| compound | space group | system | functional | remark | result | experiment |
|---|---|---|---|---|---|---|
| HfZr2SiO8 | #121 | - | r2SCAN meta-GGA | without LO-TO splitting | highest phonon wavenumber at q = 0 (without LO–TO splitting) 850 1/cm | - |
| Bi3SbSSeTe4 | #8 | - | r2SCAN+D3(BJ) | doubtful: the cell and its end members may not have kept one structure | mixing enthalpy with respect to Cm Sb4SSeTe4 and Cm Bi4SSeTe4 9.599 meV per atom | - |
| ZrTaC | #12 | - | DFT (PBEsol) | - | theoretical band gap 0.00 eV | - |
| Li2AgPS4 | #121 | - | PBEsol+D3(BJ) | - | atomic volume 18.7 Å3/atom | - |
| HfNb2Si2C5 | R3m | - | PET-OMat-S (machine-learned potential) | - | min. optical phonon freq. at Γ (imag. as negative) 38.11 1/cm | - |
| strontium diiodide (SrI2) | #166 | - | PET-OMAD-S+D3(BJ) (machine-learned potential) | - | min. optical phonon freq. at Γ (imag. as negative) 71.99 1/cm | - |
| MoPt5 | #189 | - | OFR2 | - | atomic volume 15.1 Å3/atom | - |
| Cs2S2O5 | #1 | - | DFT-LDA | doubtful | hole conductivity effective mass (directional harmonic mean) 6.364 m_e | - |
| TaRh3 | #194 | - | r2SCAN meta-GGA | - | atomic volume 14.4 Å3/atom | TaRh3 (Pm-3m): volume 14.38 Å³/atom (diffraction) |
| InCdGaF6 | #149 | +3.6% (0001) biaxial strain | PET-MAD-S 1.6 (machine-learned potential) | - | atomic volume 17.2 Å3/atom | - |
| Ti2TaRe3 | #156 | - | MACE-MPA-0 (machine-learned potential) | without LO-TO splitting | highest phonon wavenumber at q = 0 (without LO–TO splitting) 301 1/cm | - |
| VMoSi4 | #12 | in the TaMoSi4 lattice | r2SCAN meta-GGA | - | density of electronic states g(E) within roughly 0.2 eV on either side of the Fermi level 0.360 states/eV per atom; direction-averaged Drude plasma frequency 3.497 eV; (ρλ)_avg over directions 17.66 10⁻¹⁶ Ω m² | - |
| ZnInGaSe2STe | P1 | - | DFT (PBEsol) | without LO-TO splitting | highest phonon wavenumber at q = 0 (without LO–TO splitting) 315 1/cm | - |
| In | I4/mmm | +2% uniaxial strain along [001], other dimensions held | HISS | - | density of electronic states g(E) within roughly 0.2 eV on either side of the Fermi level 0.359 states/eV per atom; Fermi-surface average of vF 18.18 10⁵ m/s | - |
| Sc3In3BN7 | R3m | - | DFT (PBEsol) | - | theoretical band gap 0.44 eV | - |
| CdInAsS | R3m | +1.5% uniaxial strain along [0001] | r2SCAN meta-GGA | - | energy relative to the unstrained structure 1.485 meV per atom; uniaxial stress (tension positive) 1.262 GPa | - |
| ThTeF2 | #59 | - | DFT (PBEsol) | without LO-TO splitting | highest phonon wavenumber at q = 0 (without LO–TO splitting) 384 1/cm | - |
| ZnScZr2 | #99 | in the MgScZr2 lattice | LAK | - | theoretical band gap 0.00 eV | - |
| MnZnGe | #129 | - | SevenNet-0 (machine-learned potential) | not the ground state | min. optical phonon freq. at Γ (imag. as negative) 72.18 1/cm | - |
| Ca3Al2Se6 | #146 | - | r2SCAN meta-GGA | - | formation energy per atom -1.57 eV per atom | - |
| ordered Sn0.5Ge2.5Nb2 | #160 | - | DFT (PBEsol) | - | density of electronic states g(E) within roughly 0.2 eV on either side of the Fermi level 0.821 states/eV per atom | - |
| bismuthyl fluoride (BiOF) | #166 | - | HSE06+BSE | - | lowest direct exciton binding energy 0.435 eV; refractive index at λ = 589 nm from the Bethe–Salpeter equation 2.327 | BiOF (zavaritskite, P4/nmm): refractive index 2.213 (at 589 nm) |
| ordered Mg0.4Cd0.2Zn0.4S | #119 | -1.5% (001) biaxial strain | r2SCAN meta-GGA | - | theoretical minimum direct band gap 2.809 eV | - |
| ordered In0.25Ga0.75P0.75Sb0.25 | #160 | - | r2SCAN+D4+SOC | - | formation energy per atom -0.34 eV per atom | - |
| Au2HPS4 | P1 | +3% biaxial strain in the (001) plane, other dimensions held | DFT (PBEsol) | - | energy relative to the unstrained structure 2.271 meV per atom; average in-plane stress (σxx + σyy)/2 (tensile > 0) 0.443 GPa | - |
| YInS2 | R-3m | - | DFT (PBEsol) | - | hole conductivity effective mass (directional harmonic mean) 0.271 m_e; GH 27.48 GPa; modulus of elasticity (Hill average) 69.25 GPa; second-order elastic constant C11 85.94 GPa; second-order elastic constant C12 23.12 GPa | - |
| NbWRu6Si4 | #139 | [001] axis strained uniaxially by -0.5% | PET-OMAD-S (machine-learned potential) | without LO-TO splitting | highest phonon wavenumber at q = 0 (without LO–TO splitting) 410 1/cm | - |
| MgZrZn | P4/nmm | - | DFT-LDA | - | density of electronic states g(E) within roughly 0.4 eV on either side of the Fermi level 0.595 states/eV per atom | - |
| SrSbAs | #156 | in the BaSbAs lattice | HSEsol | - | theoretical band gap 0.00 eV | - |
| MgPb2SSe2 | Cmc21 | - | DFT (PBEsol) | - | min. optical phonon freq. at Γ (imag. as negative) 33.31 1/cm | - |
| BiSb3O8 | #5 | - | r2SCAN+D4 | - | theoretical band gap 3.08 eV | - |
| HfZn2Ga | #22 | - | r2SCAN meta-GGA | - | atomic volume 16.6 Å3/atom | - |